First-principles data

| crystal | space group | system | experiment | method | remark | highest phonon wavenumber at q = 0 (without LO–TO splitting) [1/cm] |
|---|---|---|---|---|---|---|
| AuAlF6 | R-3 | - | - | DFT-HSE06 | doubtful: the result may have an error that comes from the set-up or the analysis; without LO-TO splitting | 638 |
| YSc2In3S6 | C2/m | - | - | DFT-r2SCAN | without LO-TO splitting | 290 |
| ZnIn2Se4 | P-42m | - | - | DFT-HSE06 | without LO-TO splitting | 215 |
| Ag5Pd | R32 | with the lattice vectors of Ag5In | - | DFT-PBEsol | without LO-TO splitting | 158 |
| CsLiTeCl6 | P312 | at 4 GPa | - | DFT-PBEsol | without LO-TO splitting | 353 |
| SrO4 | P2/m | - | - | DFT (LDA) | without LO-TO splitting | 1358 |
| Ca2SnO4 | Imma | - | - | DFT-PBEsol | without LO-TO splitting | 591 |
| hexagonal LiO | - | - | highest zone-centre phonon = 790 cm⁻¹ (powder, Raman) | DFT-PBEsol | without LO-TO splitting | 826 |
| CoGaGe | F-43m | - | - | PET-OMAD-S (machine-learned potential) | without LO-TO splitting | 223 |
| TaNb2Ru | F-43m | - | - | DFT-PBEsol | without LO-TO splitting | 235 |
| AgHg2InSe4 | I-42m | biaxially strained by -1% in the (001) plane | - | DFT-r2SCAN | without LO-TO splitting | 201 |
| Rb2SnTeO6 | R3 | - | - | SevenNet-l3i5 (machine-learned potential) | without LO-TO splitting | 631 |
| In2SbGaAlAs5 | Cm | uniaxially strained by +3% along [001] | - | SevenNet-0 (machine-learned potential) | without LO-TO splitting | 292 |
| BeGeSb2 | I-42d | - | - | PET-OMat-S (machine-learned potential) | without LO-TO splitting | 489 |
| MoN | P6_3/mmc | - | - | DFT-r2SCAN | without LO-TO splitting | 601 |
| Ta2Si | I4/mcm | +2.4% biaxial strain in the (110) plane | - | DFT-HSE06 | without LO-TO splitting | 425 |